DFT results

B1 W2 [I4/mcm] was studied in DFT (LDA), where its calculated energy gap equals 0.00 eV. In experiments on it, the band gap is 0 eV (a metal, no gap).
cubic perovskite KTaO3 was studied in DFT (r2SCAN) (remark: doubtful), where its mh* (harmonic average over directions) equals 1.471 m_0.
Within PET-OMat-S (machine-learned potential), Ge1 Hf1 Ni1 [P-6m2] is found to have an incompressibility of 148 GPa.
Be1 Cd1 Mg1 S1 Se2 [Pmn2_1] (superlattice with 2/2 periodicity) was studied in GW (G0W0@HSE06), where its calculated energy gap equals 3.34 eV.
Bi2 Sr1 Zn2 [I4/mmm] was studied in DFT (r2SCAN), where its average DOS within approximately ±0.4 eV of the Fermi level equals 0.276 states/eV per atom.
Within DFT-PBEsol, In [R-3m] is found to have a volume of 26.0 Å3/atom. In the lab, In (I4/mmm) shows a volume of 26.02 Å³/atom (diffraction).
Fe4PtNi [P6/mmm] was studied in PET-OMat-S (machine-learned potential), where its volume equals 11.3 Å3/atom.
Within rVV10, Co4 Mg1 Zr1 [F-43m] is found to have an incompressibility of 150 GPa.